Task: estimate the GGA-PBEsol result for trigonal ordered Mg$_{0.5}$Zn$_{0.5}$S$_{0.875}$Se$_{0.125}$ (P3m1, trigonal).
Answer: lowest q = 0 optical phonon frequency ν$_{opt}$ (minus sign if imaginary) 24.56 cm-1, mean electronic dielectric constant ε$_{∞}$ 5.176, lattice thermal conductivity at room temperature, averaged over x, y and z 9.480 W/m-K, lattice contribution to the thermal conductivity normal to the c axis at room temperature 11.57 W/m-K, c-axis lattice thermal conductivity at room temperature 5.301 W/m-K and average κ$_{L}$ at room temperature (isotopically pure) 9.882 W/m-K

Task: estimate the r²SCAN+rVV10 result for rhombohedral Al1 Cl6 Ru1 (R$\bar{3}$m, rhombohedral) (-2% axial strain in the [0001] direction) (remark: not the ground state).
Answer: atomic volume 29.9 A^3/atom

Task: estimate the HSE result for tetragonal Fe2 Pd5 Pt1 (I4/mmm, tetragonal).
Answer: atomic volume 14.5 A^3/atom

Task: estimate the HSE result for monoclinic gallium sesquioxide.
Answer: theoretical band gap 4.11 eV
Experimentally, it has a band gap of 4.56 eV (monoclinic beta, ceramic, UV-vis absorption).

Task: estimate the HSE result for K4IClBr2 (I-4).
Answer: ΔH$_{f}$ -1.80 eV/atom

Task: estimate the DFT-LDA result for BiGaO2S (P4mm) (remark: without LO-TO splitting).
Answer: top zone-centre optical mode 525 cm-1

Q: What does r²SCAN give for tetragonal ordered AuMg$_{0.5}$Zn$_{0.5}$ (P4/mmm, tetragonal)?
A: The atomic volume is 16.5 A^3/atom.

Task: estimate the r²SCAN+D4 result for hexagonal Ba3 Na3 P2 Sb1 (P$\bar{6}$2m, hexagonal).
Answer: ΔH$_{f}$ -0.99 eV/atom

Task: estimate the r²SCAN result for tetragonal K1 S4 Se4 (I$\bar{4}$, tetragonal).
Answer: mass per unit volume 2.767 g cm⁻³, nearest-neighbor distance averaged over all atoms 2.200 Å, a-axis length 7.299 Å, lattice parameter c 10.89 Å, mean nearest-neighbour distance of S 2.071 Å and mean nearest-neighbour distance of Se 2.071 Å

Q: What does GW (G₀W₀@HSE06) give for rhombohedral As1 B2 Sb1 (R3m, rhombohedral)?
A: The theoretical minimum direct band gap is 2.096 eV.

Task: estimate the r²SCAN result for WMnFeAl (F-43m) (-1% biaxial strain in the (001) plane).
Answer: theoretical band gap 0.00 eV

Task: estimate the DFT-LDA result for tetragonal ordered Mg$_{0.5}$Cd$_{0.5}$Sc (P4/mmm, tetragonal).
Answer: atomic volume 20.8 A^3/atom

Task: estimate the LDA (VWN) result for tetragonal Ge2 Nb1 V2 Zr1 (P4mm, tetragonal).
Answer: N(E) within ~0.2 eV of E$_{F}$ 0.469 states/eV per atom

Task: estimate the HISS result for trigonal Ag1 H6 Rh1 Tl2 (P$\bar{3}$m1, trigonal).
Answer: m$_{e}$* 0.46 m_0

Task: estimate the GGA-PBEsol result for cubic Ag1 Ca1 Co1 H6 (F$\bar{4}$3m, cubic).
Answer: mean electronic dielectric constant ε$_{∞}$ 6.252, n$_{∞}$ (orientational average) 2.500 and Δn (n$_{e}$ − n$_{o}$) 0.000

Q: What does v2-sregTM give for monoclinic As2 Be1 In2 P2 Sn1 (C2, monoclinic) (at p = 3 GPa)?
A: The theoretical minimum direct band gap is 0.973 eV.

Task: estimate the MACE-MPA-0 (machine-learned potential) result for cubic Co5 In3 (Im$\bar{3}$m, cubic).
Answer: polycrystalline Poisson's ratio ν (Hill average) 0.316, speed of sound (longitudinal, polycrystalline) 4.866 km/s, S-wave velocity of the polycrystalline material 2.527 km/s and Θ$_{D}$ (elastic) 346.8 K

Q: What does optB88-vdW give for tetragonal ordered Sr$_{0.5}$Ca$_{0.5}$Ag (P4/mmm, tetragonal)?
A: The ρ × λ parallel to the c axis is 11.81 10⁻¹⁶ Ω m².

Q: What does HISS give for tetragonal Cd2 In1 Li1 S4 (I$\bar{4}$2m, tetragonal)?
A: The Θ$_{D}$ (elastic) is 251.3 K.

Task: estimate the HSE result for hexagonal Hf1 N3 Nb1 Zr1 (P6$_{3}$mc, hexagonal).
Answer: N(E) within ~0.4 eV of E$_{F}$ 0.146 states/eV per atom

Task: estimate the r²SCAN result for tetragonal nickel tantalate (NiTa$_{2}$O$_{6}$) (P4$_{2}$/mnm, tetragonal).
Answer: ΔH$_{f}$ -2.69 eV/atom

Q: What does r²SCAN give for tetragonal H1 I2 K1 (I4/mcm, tetragonal)?
A: The m$_{e}$* is 0.77 m_0.

Task: estimate the MACE-MPA-0 (machine-learned potential) result for tetragonal Sb2 Ti1 W5 (P$\bar{4}$m2, tetragonal).
Answer: Hill-averaged shear modulus G$_{H}$ 67.04 GPa, Hill-averaged Young's modulus 187.2 GPa, second-order elastic constant C$_{11}$ 457.6 GPa, second-order elastic constant C$_{12}$ 230.7 GPa, second-order elastic constant C$_{13}$ 225.7 GPa and second-order elastic constant C$_{33}$ 437.8 GPa

Task: estimate the AM05 result for tetragonal B1 Ga3 N2 P2 (P$\bar{4}$m2, tetragonal) (remark: doubtful: the gap is so narrow that the bands may be inverted).
Answer: harmonic average of the effective mass of holes over crystal directions 0.235 m_0

Task: estimate the MACE-MPA-0 (machine-learned potential) result for wurtzite boron monophosphide (P6$_{3}$mc, hexagonal) (-2.4% axial strain in the [0001] direction).
Answer: strain-induced change in total energy 7.497 meV atom⁻¹ and uniaxial normal stress (compression negative) -8.514 GPa

Q: What does DFT-LDA give for monoclinic Co1 Fe2 Rh6 Zr3 (C2/m, monoclinic) (remark: not the ground state)?
A: The N(E) within ~0.4 eV of E$_{F}$ is 1.168 states/eV per atom, the DOS spin polarization near E$_{F}$ is -16.58 % and the largest on-site spin moment is 2.203 Bohr magnetons.

Task: estimate the GGA-PBEsol result for trigonal Au2 Ga1 Hg1 Zn1 (P3m1, trigonal).
Answer: mass per unit volume 12.78 g cm⁻³, nearest-neighbor distance averaged over all atoms 2.595 Å, a-axis length 4.444 Å, lattice parameter c 5.542 Å and average nearest-neighbor distance at the 6-coordinate Hg site 2.826 Å

Q: What does r²SCAN+D3(BJ)-ATM give for rhombohedral Bi1 Cd2 O6 Sc1 (R3, rhombohedral) (remark: without LO-TO splitting)?
A: The top zone-centre optical mode is 661 cm-1.

Task: estimate the GGA-PBEsol result for Cd2Mn5Te7 (R3m) (remark: not the ground state).
Answer: largest on-site spin moment 4.441 Bohr magnetons

Q: What does GGA-PBEsol give for monoclinic barium bismuth oxide (C2/m, monoclinic)?
A: The N(E) within ~0.2 eV of E$_{F}$ is 0.056 states/eV per atom.

Task: estimate the r²SCAN result for trigonal ordered InSb$_{0.75}$As$_{0.25}$ (P3m1, trigonal).
Answer: atomic volume 33.5 A^3/atom

Task: estimate the r²SCAN result for trigonal C1 N1 Nb4 P2 (P$\bar{3}$m1, trigonal).
Answer: theoretical band gap 0.00 eV